Calculated properties

Task: estimate the PBE0 result for ScBi2FeO6 (R3) (ε_biax = +2% in the (0001) plane).
Answer: magnetic moment per atom 0.5 Bohr magnetons per atom

Q: What does HSE03 give for LaLuO3 (P3m1)?
A: The calculated smallest direct gap is 5.799 eV.
In experiments on LaLuO3 (Pnma), the optical gap is 5.6 eV (at an unstated temperature, on a single crystal).

Q: What does PET-OMat-S+D3(BJ) (machine-learned potential) give for Bi2OSe2 (P4/nmm)?
A: The stiffness matrix element C44 is 10.48 GPa.

Task: estimate the GW (G₀W₀@PBEsol) result for 2H-SiC (P6_3mc) (ε_biax = +1.5% in the (10-10) plane).
Answer: calculated band gap 3.0 eV
Experiment gives unstrained SiC (2H, P63mc) a band gap of 3.3 eV (indirect).

Task: estimate the PBE+D3(BJ) result for Nb2Se3Te (P3m1) (ε_biax = -1% in the (0001) plane).
Answer: (0001) out-of-plane strain 0.456 %

Task: estimate the DFT (PBEsol) result for SnZnSe2 (P3m1).
Answer: average volume per atom 29 Å³/atom

Q: What does DFT (PBEsol) give for SnSi6Ge7 (C2) (-1% biaxial strain in the (100) plane)?
A: The lattice parameter a is 12.62 angstrom, the lattice parameter b is 5.561 angstrom, the unit cell dimension c is 8.789 angstrom, the volumetric mass density is 4.322 g/cc, the average nearest-neighbour interatomic distance is 2.402 angstrom and the shortest Si–X distance (X in the first shell) is 2.384 angstrom.

Task: estimate the PBE+D3(BJ) result for trigonal Te (strained +3% in shear between [1-100] and [0001]) (remark: doubtful).
Answer: average nearest-neighbour interatomic distance 2.906 angstrom, shortest Te–X distance (X in the first shell) 2.905 angstrom and distance from Te to its farthest first-shell neighbor 2.907 angstrom

Task: estimate the PET-OMat-S (machine-learned potential) result for ZrCo3B2 (P6/mmm).
Answer: average volume per atom 10 Å³/atom
Experimentally, it has a volume of 10.39 Å³/atom (diffraction).

Task: estimate the DFT (r2SCAN) result for Mg5SnO6 (Cmmm) (pressure: 5 GPa).
Answer: average volume per atom 10 Å³/atom

Task: estimate the DFT (PBEsol) result for MgZnSe2 (R3m).
Answer: frequency of the lowest Γ-point optical mode (negative values denote imaginary frequencies) 37.97 cm⁻¹, mean clamped-ion dielectric constant 5.987 and zero-frequency electronic refractive index (directional average) 2.447

Task: estimate the HSE06@PBE result for AlB2N3 (C2/m) (at 1.5 GPa).
Answer: calculated band gap 4.4 eV

Q: What does DFT (PBEsol) give for Cu (Fm-3m) (+2% biaxial strain in the (001) plane, other dimensions held)?
A: The average nearest-neighbour interatomic distance is 2.541 angstrom, the shortest Cu–X distance (X in the first shell) is 2.541 angstrom and the distance from Cu to its farthest first-shell neighbor is 2.566 angstrom.

Task: estimate the DFT (PBEsol) result for Co2AuCu3Sn6 (P312) (+1.2% uniaxial strain along [11-20]) (remark: doubtful).
Answer: ΔE vs. the undeformed cell 0.700 meV per atom

Task: estimate the DFT (r2SCAN) result for TaGaF5 (Immm) (remark: doubtful: it includes the strain energy of another functional's geometry).
Answer: enthalpy of formation -2.4 eV per atom

Q: What does SevenNet-0 (machine-learned potential) give for CaHfO2F2 (R3m)?
A: The average volume per atom is 12 Å³/atom.

Q: What does PET-OMAD-S (machine-learned potential) give for Hf3Al3C5 (P63/mmc)?
A: The average volume per atom is 12 Å³/atom.

Task: estimate the DFT (PBEsol) result for BaSrZr2O6 (P4/mmm) (ε_biax = -1.5% in the (001) plane).
Answer: average volume per atom 14 Å³/atom

Q: What does DFT (PBE) give for NiFe (I4_1/amd)?
A: The D(E) averaged from about 0.2 eV below to about 0.2 eV above EF is 0.990 states/eV per atom, the mean magnitude of the group velocity on the Fermi surface is 2.615 10⁵ m/s, the spin polarization near the Fermi level is -64.76 % and the largest single-site spin moment (m_max) is 2.566 Bohr magnetons.
When Fe0.5Ni0.5 (alloy, Fm-3m) is measured, the ordered moment is 2.6 μB (for Fe, neutron diffraction and magnetometry).

Task: estimate the DFT-LDA result for Cd2SeTe (C2) (remark: doubtful: it includes the strain energy of another functional's geometry).
Answer: total energy with respect to the C222-ordered phase 2.882 meV per atom

Task: estimate the DFT-LDA result for Hf2Se3Te (Cm) (Cm configuration).
Answer: calculated band gap 0.0 eV

Q: What does DFT (r2SCAN) give for Sn5S2Se3 (R-3m)?
A: The enthalpy of formation is -0.4 eV per atom.

Q: What does DFT (r2SCAN) give for SrB2VO6 (R-3)?
A: The largest single-site spin moment (m_max) is 1.020 Bohr magnetons.

Q: What does DFT (PBE) give for IrPd2NiGe2 (P-4m2) (-0.8% [001] uniaxial strain)?
A: The mean ε_trans is 0.324 %.

Task: estimate the DFT (PBE) result for CdHgSe2 (P-4m2) (-3% biaxial strain in the (001) plane) (remark: without LO-TO splitting).
Answer: ω_max(Γ) 168 cm⁻¹

Q: What does DFT (PBE) give for L12 Pt3Mn (Pm-3m) (spins alternating (001) planes)?
A: The average volume per atom is 15 Å³/atom.
Experimentally, Pt3Mn (Pm-3m) has a volume of 14.83 Å³/atom (diffraction).

Task: estimate the MACE-MPA-0 (machine-learned potential) result for Y2TaNbO8 (C2) (+1.2% [100] uniaxial strain).
Answer: average volume per atom 13 Å³/atom

Task: estimate the DFT (PBEsol) result for Hf2ZrTaO8 (Amm2).
Answer: average volume per atom 11 Å³/atom

Task: estimate the DFT (PBE) result for CuZnS2 (P-4m2) (ε_biax = -1% in the (110) plane).
Answer: D(E) averaged from about 0.2 eV below to about 0.2 eV above EF 0.689 states/eV per atom, mean magnitude of the group velocity on the Fermi surface 3.227 10⁵ m/s, ΔE vs. the undeformed cell 0.898 meV per atom and mean in-plane stress σ∥ (positive = tensile) -0.637 GPa

Task: estimate the DFT (PBEsol) result for HfZr2Ti2N5 (R-3m) (ε_biax = -0.8% in the (0001) plane).
Answer: D(E) averaged from about 0.2 eV below to about 0.2 eV above EF 0.371 states/eV per atom, ΔE vs. the undeformed cell 2.223 meV per atom and mean in-plane stress σ∥ (positive = tensile) -4.095 GPa

Q: What does LAK give for GaAlBN3 (P3m1) (pressure: 9 GPa)?
A: The orientationally averaged effective hole mass (harmonic average) is 0.611 m0.

Q: What does PET-OMAD-S (machine-learned potential) give for In2B2PSbAs2 (C2)?
A: The average volume per atom is 20 Å³/atom.